Computed values

GFN1-xTB (tight binding) predicts that ZrNb₂ReS₈ in P3m1, No. 156 (remark: doubtful: it relaxed to a cell whose proportions differ from the given one's by over 8%) has a volume of 18.0 Å³/atom.

rev-vdW-DF2 gives Nb3TeCl7 in P3m1 a formation energy of -1.38 eV/atom.

rev-vdW-DF2 gives Hf₄SnS₁₀ in C2/m, No. 12 a volume of 22.3 Å³/atom.

optB88-vdW gives C10H18Br2N4S2Sn in P-1 (remark: doubtful: the cell's symmetry or starting geometry may have kept it from a lower structure) a hole mass (harmonic mean over directions) of 3.798 m_e.

CHGNet 0.3.0 (machine-learned potential) predicts that ordered GaP₀.₆As₀.₄ in C2, No. 5 (-3% biaxial strain in the (010) plane, other dimensions held) has an energy relative to the unstrained cell of 16.96 meV/atom and a mean in-plane stress, positive in tension of -4.709 GPa.

GGA-PBEsol gives ordered Zn₀.₅Cd₀.₅GePAs in C2, No. 5 a volume of 22.3 Å³/atom.

PET-OMAD-S (machine-learned potential) gives Mg₄Sn₃ in Immm, No. 71 (+1.8% shear strain between [100] and [010]) an energy relative to the unstrained cell of 0.298 meV/atom and a shear stress of 0.229 GPa.

GGA-PBEsol predicts that Mg2TaPt4Si3 in P-4m2 has a lowest optical phonon at the zone centre (negative if imaginary) of 44.35 cm⁻¹.

PET-OMat-S (machine-learned potential) predicts that EuGe₃ in P6₃/mmc, No. 194 has a volume of 22.0 Å³/atom.

GGA-PBEsol predicts that ScFeSb in P6₃mc, No. 186 (spins alternating (11-20) planes) has a net magnetic moment of 0.00 μB/atom.

EAM (force field) gives TiNiCo₆ in P4/mmm, No. 123 (P4/mmm order with 67% unlike pairs) a volume of 11.8 Å³/atom.

PBEsol+SOC gives TlPrS₂ in R3̄m, No. 166 (remark: doubtful: the cells may be in different spin or electronic states, so their differences needn't come from the stated change) a density of states within about 0.2 eV of the Fermi level of 1.749 states/eV per atom.

optPBE-vdW gives CuCl₂ in P2₁/c, No. 14 a shear modulus (Hill average) of 10.39 GPa, a Young's modulus (Hill average) of 26.68 GPa, a largest spin moment on one atom of 0.495 μB and a Poisson's ratio (Hill average) of 0.284. Measurements on CuCl2 (C2/m) find an ordered moment of 0.5 μB (for Cu, at 2 K, by neutron diffraction, on a powder).

HSE gives FePt₃Ni₂ in P1, No. 1 (Cm order) a calculated band gap of 0.00 eV.

mTASK gives zircon LuVO₄ a calculated smallest direct gap of 4.192 eV. In the lab, it shows a band gap of 3.8 eV (single crystal).

GGA-PBEsol gives Mn₃PtPdNi₇ in Pmmm, No. 47 (at 6 GPa) a density of states within about 0.4 eV of the Fermi level of 1.078 states/eV per atom, a spin polarisation near the Fermi level of 10.20 % and a largest spin moment on one atom of 3.136 μB.